Calculated properties

With SevenNet-0 (machine-learned potential), we obtain for molybdenum (Mo) a bulk modulus B_0 of 252 GPa. Experiment gives it a bulk modulus of 267 GPa.

With PET-MAD-S 1.6+D3(BJ) (machine-learned potential), we obtain for AlGa₂In₃S₃Se₃ [Cm] a bulk modulus B_0 of 33 GPa.

With PET-OMAD-S (machine-learned potential), we obtain for PtPdZn2 [Pmmm] a bulk modulus B_0 of 168 GPa.

Calculations on O₆PbSr₂Zr [P4/mmm] (on the lattice of Ba2ZrPbO6) with MACE-MPA-0+D3(BJ) (machine-learned potential) yield a bulk modulus B_0 of 111 GPa.

Calculations on IrNb₂O₈Ru [Cmmm] with SevenNet-0 (machine-learned potential) yield a bulk modulus B_0 of 210 GPa.

With DFT (PBE), we obtain for HgZnSeTe [R3m] a bulk modulus B_0 of 41 GPa.

With DFT (PBEsol), we obtain for MgCdZn4O6 [P3m1] a bulk modulus B_0 of 131 GPa.

With DFT (PBE), we obtain for CoTi [Pm3̄m] (remark: not the ground state) a bulk modulus B_0 of 165 GPa. In the lab, CoTi (Pm-3m) shows a bulk modulus of 154 GPa.

With MACE-MPA-0 (machine-learned potential), we obtain for Mo₂NbP₄Ta [Amm2] a bulk modulus B_0 of 220 GPa.

With DFT (PBE), we obtain for Ge3As4 [P-43m] a bulk modulus B_0 of 47 GPa.

Calculations on tausonite (STO) with DFT (PBEsol) yield a bulk modulus B_0 of 185 GPa. In experiments on it, the bulk modulus is 174.1 GPa (perovskite, cubic, 298 K, adiabatic, from single-crystal elastic constants, ultrasonic pulse).

With MACE-MPA-0 (machine-learned potential), we obtain for TiMoCo3Al3 [R-3m] a bulk modulus B_0 of 146 GPa.

With EAM (force field), we obtain for MoTi [Cmmm] (remark: doubtful: it relaxed to a cell whose proportions differ from the given one's by over 8%) a bulk modulus B_0 of 167 GPa.

With SevenNet-l3i5 (machine-learned potential), we obtain for CoNi2TiAl4 [Pmmm] a bulk modulus B_0 of 151 GPa.

Calculations on zinc-blende SiSn with DFT (PBEsol) yield a bulk modulus B_0 of 62 GPa.

With DFT (PBE), we obtain for Sn [Pm-3m] a bulk modulus B_0 of 47 GPa. In the lab, Sn (I41/amd) shows a bulk modulus of 54.2 GPa (isothermal).

Calculations on AlHf₂N₅Ti₂ [Imm2] with MACE-MPA-0 (machine-learned potential) yield a bulk modulus B_0 of 259 GPa.

Calculations on AsCNbTi [R3m] with PET-OMat-S (machine-learned potential) yield a bulk modulus B_0 of 176 GPa.

With PET-MAD-S 1.6 (machine-learned potential), we obtain for AlGaNSb [P3m1] (remark: doubtful: the cell is unstable against strain in DFT) a bulk modulus B_0 of 66 GPa.

With MACE-MPA-0 (machine-learned potential), we obtain for GeN₄O₂Si₂Zr [P1] a bulk modulus B_0 of 91 GPa.

Calculations on C₂TaV [P6̄m2] with MACE-MPA-0 (machine-learned potential) yield a bulk modulus B_0 of 207 GPa.

Calculations on TiTaRuCo5 [Pmm2] with MACE-MPA-0 (machine-learned potential) yield a bulk modulus B_0 of 213 GPa.

With PET-OMat-S (machine-learned potential), we obtain for AuNi₂Pd [I4̄m2] a bulk modulus B_0 of 171 GPa.

With PBE+D3(BJ), we obtain for platinum ditelluride (PtTe₂) [P3̄m1] a bulk modulus B_0 of 73 GPa.